{"formula": "tin germanide (SnGe)", "sg": "P63/mmc, #194", "case": "(10-10) surface plane, 7.1 Å film", "xc": "DFT-PBE", "remark": "doubtful", "specific surface energy [J m⁻²]": 0.4}
{"formula": "β-Ga2Se3", "sg": "Cc", "case": "(010) surface, 17.5 Å film", "xc": "DFT-PBE", "IP [eV]": 5.3}
{"formula": "rutile NiF2", "sg": "P42/mnm", "case": "S substituting for F, under -0.8% of biaxial strain in the (001) plane, 1 in 16", "xc": "r2SCAN+rVV10", "remark": "doubtful: it includes the strain energy of another functional's geometry", "substitution energy E_sub [eV]": 4.7}
{"formula": "(10-10)-oriented intermetallic La2Sn surface", "sg": "P63/mmc, #194", "case": "9.8 Å film", "xc": "DFT-PBE", "specific surface energy [J m⁻²]": 0.8}
{"formula": "tin lead selenide (Sn3PbSe4)", "sg": "Pm-3m, #221", "xc": "DFT-PBEsol", "density ρ [g/cm3]": 6.773, "average nearest-neighbor distance [Å]": 2.998, "unit cell dimension a [Å]": 5.996, "mean separation ⟨d⟩ between tin and its 6 closest neighbors [Å]": 2.998, "mean separation ⟨d⟩ between lead and its 6 closest neighbors [Å]": 2.998}
{"formula": "MgZnGe2O6", "sg": "R3, #146", "case": "Cd_Mg, 1 in 4", "xc": "DFT-PBE", "substitution energy E_sub [eV]": 4.0}
{"formula": "tungstenite (WS2)", "sg": "P63/mmc, #194", "case": "V_S^0, 24-atom cell, W-rich", "xc": "r2SCAN+D3(BJ)", "formation energy E_f [eV]": 2.1}
{"formula": "(10-10)-oriented intermetallic Au2CuSn3 surface", "sg": "P-3m1, #164", "case": "11.1 Å film", "xc": "DFT-r2SCAN", "electron work function [eV]": 4.5}
{"formula": "(110)-oriented TiHfCN surface", "sg": "P4/mmm, #123", "case": "9.0 Å film", "xc": "DFT-PBEsol", "average DOS within approximately ±0.2 eV of the Fermi level [states/eV per atom]": 0.256}
{"formula": "MgTa2O6", "sg": "P42/mnm", "case": "(100) surface, 9.5 Å film", "xc": "DFT-PBE", "theoretical band-gap energy [eV]": 3.2, "experiment": "MgTa2O6 (P42/mnm): optical gap 4.28 eV (at an unstated temperature, from the absorption edge in transmission, on a single crystal)"}
{"formula": "scandium cadmium indium oxide (ScCdInO4)", "sg": "R3m, #160", "xc": "SevenNet-l3i5+D3(BJ) (machine-learned potential)", "bulk modulus K [GPa]": 138}
{"formula": "ScGe2SbS5", "sg": "P3m1, #156", "case": "two-dimensional crystal, 1 layer", "xc": "PBEsol0", "theoretical band-gap energy [eV]": 1.6}